Within PBEsol, SnGe [C2/m] (remark: without LO-TO splitting) is found to have a highest optical phonon frequency at Γ of 258 cm^-1.
Ca2SnO4 [Pbam] was studied in HISS, where its average volume per atom equals 12.8 Å³ per atom. Measurements on Ca2SnO4 (Pbam) find a volume of 13.02 Å³/atom (diffraction).
Within GAM, Rb2SnCl4Br2 [I4/mmm] is found to have a ΔEf of -1.42 eV per atom.
ZnSnBi2 [R3m] was studied in PET-MAD-S 1.6 (machine-learned potential), where its average volume per atom equals 34.7 Å³ per atom.
Mg4Pt3AuAl2 [C2] was studied in optB88-vdW (remark: doubtful: it includes the strain energy of another functional's geometry), where its ΔEf equals -0.82 eV per atom.
PbGe2S6 [Fdd2] was studied in r2SCAN, where its harmonic average of the effective mass of holes over crystal directions equals 1.341 mₑ, its G_VRH equals 8.34 GPa, its E_Hill equals 20.70 GPa, its Hill-averaged Poisson ratio equals 0.241, its polycrystalline P-wave velocity equals 2.631 km s⁻¹ and its transverse elastic wave velocity in the polycrystal equals 1.536 km s⁻¹.
Within r2SCAN, CdAlBiS [R3m] is found to have a G_VRH of 21.43 GPa, an E_Hill of 56.11 GPa, a c11 of 82.69 GPa, a c12 of 33.62 GPa, a c13 of 28.76 GPa and a c33 of 93.41 GPa.
Within r2SCAN, CsRbK4Te2H2 [I4/mmm] (-4.5% uniaxial strain along [110], other dimensions held) (remark: without LO-TO splitting) is found to have a highest optical phonon frequency at Γ of 873 cm^-1.
BaTiAs2 [P6_3/mmc] was studied in PBEsol, where its theoretical Eg equals 0.00 eV.
Within PBEsol, ZrGeO4 [I4_1/amd] is found to have a theoretical Eg of 4.27 eV.
Cd4Zn3Se7 [R3m] was studied in HSE06, where its theoretical smallest direct gap equals 1.621 eV.
SrLiBi [P63/mmc] was studied in HSE06, where its theoretical smallest direct gap equals 1.212 eV and its harmonic average of the effective mass of holes over crystal directions equals 0.144 mₑ.
Within PBEsol+D3(BJ), In4P3As [P3m1] is found to have a theoretical Eg of 0.43 eV.
MgHg3S4 [P-43m] was studied in r2SCAN, where its a equals 5.863 Å, its ρ equals 6.215 g/cm³ and its mean NN distance equals 2.497 Å.
Within optB86b-vdW, NiSn [P6_3/mmc] is found to have a ΔEf of -0.29 eV per atom. Experimentally, NiSn (phase not stated) has a formation enthalpy of -62.7 kJ/mol (298 K).
Within r2SCAN, MoPd4 [I4/m] (+1% biaxial strain in the (001) plane) (remark: without LO-TO splitting) is found to have a highest optical phonon frequency at Γ of 211 cm^-1.
HfZr3In2 [P-3m1] was studied in PBEsol, where its average volume per atom equals 21.5 Å³ per atom.
Within PBEsol+SOC, Ru2NiPtO8 [Immm] is found to have a net spin moment of 0.11 μ_B/atom.
CsLiNiF6 [P312] was studied in PET-OMAD-S (machine-learned potential), where its average volume per atom equals 16.2 Å³ per atom.
Within r²SCAN+rVV10, Cs3TaTe2Po2 [Fmm2] is found to have a harmonic average of the effective mass of holes over crystal directions of 0.961 mₑ.
Ca2Zn2Sb2O [P6_3/mmc] was studied in r2SCAN (remark: without LO-TO splitting), where its highest optical phonon frequency at Γ equals 595 cm^-1.
Within WC, Nb2PtCu [I4/mmm] is found to have a density of electronic states g(E) within roughly 0.2 eV on either side of the Fermi level of 0.706 states/eV per atom and a mean Fermi velocity ⟨vF⟩ of 5.444 10⁵ m/s.
Within PBEsol, Rb2LiAlF6 [Fm-3m] is found to have a lowest optical phonon frequency at Γ (imaginary shown as negative) of 111.8 cm^-1.
Within PBEsol, K3Co2BiO6 [C2/m] (remark: not the ground state) is found to have an average volume per atom of 13.3 Å³ per atom.
Within r2SCAN, half-Heusler NbRhSn (uniaxially strained by +1.5% along [111]) is found to have a strain energy of 2.459 meV/atom and a stress along the uniaxial loading direction (positive for tension) of 2.798 GPa.
Within HSE06, Na2PoI6 [I4/m] is found to have a theoretical Eg of 2.54 eV.
B5N3PAs [Imm2] (biaxially strained by +4.5% in the (100) plane) was studied in mBEEF, where its theoretical smallest direct gap equals 0.513 eV.
γ-InSe (shear strain of +1.12% between the [1-100] and [11-20] directions) was studied in r²SCAN+D3(BJ), where its lowest optical phonon frequency at Γ (imaginary shown as negative) equals 40.42 cm^-1.
Within r2SCAN, CoRh3As4 [Pm] is found to have a density of electronic states g(E) within roughly 0.4 eV on either side of the Fermi level of 0.473 states/eV per atom, a max. Γ phonon freq. (computed cell) of 286.7 cm^-1 and a formation energy referenced to the Pnma phases of RhAs and CoAs of 17.08 meV/atom.
Within r2SCAN, MnZn5 [Cmmm] (remark: without LO-TO splitting) is found to have a highest optical phonon frequency at Γ of 224 cm^-1.
HgIn2Se2Te2 [C2] was studied in PET-OMat-S (machine-learned potential) (remark: without LO-TO splitting), where its highest optical phonon frequency at Γ equals 187 cm^-1.
Within PBEsol, SrCa5S6 [C2/m] (remark: without LO-TO splitting) is found to have a highest optical phonon frequency at Γ of 267 cm^-1.